DFT results

crystal  symmetry  system  method  magnetic moment [μB per atom]  expt.
rhombohedral CoTiCl6  R-3  -  HSE06  0.38  -
B20 MnGe  -  [001] axis strained uniaxially by -1.5%  LDA  0.99  unstrained MnGe (cubic B20 (FeSi type), P213): saturation moment per atom 1 μB (ceramic, high-field magnetisation)